Calculated properties

ZrCu9In2 (R-3m), neutral In vacancy, 36-atom cell; hybrid DFT (HSE06); N(E) within ~0.4 eV of E_F 0.349 states/eV per atom
K2TeBr4I2 (C2/m), (001) surface, 6.4 Å film; HISS; calculated smallest direct gap 3.050 eV
wurtzite cadmium(II) telluride (P6_3mc), Ta replacing Cd, 1 in 18; TASK (remark: doubtful: the moment doesn't fit the electron count, so bands are partly filled on this k-mesh); calculated largest energy gap near the Fermi level 0.885 eV; calculated E_LUMO − E_HOMO 0.000 eV; vs experimental value: CdTe (P63mc): band gap 1.47 eV (film, UV-Vis absorption)
RhAl6Ge2 (P-62m); PBEsol+DMFT; largest long-lived d-shell local moment in the paramagnetic state 0.042 μ_B; largest instantaneous d-shell magnetic moment 1.099 μ_B; quasiparticle mass renormalisation 1.005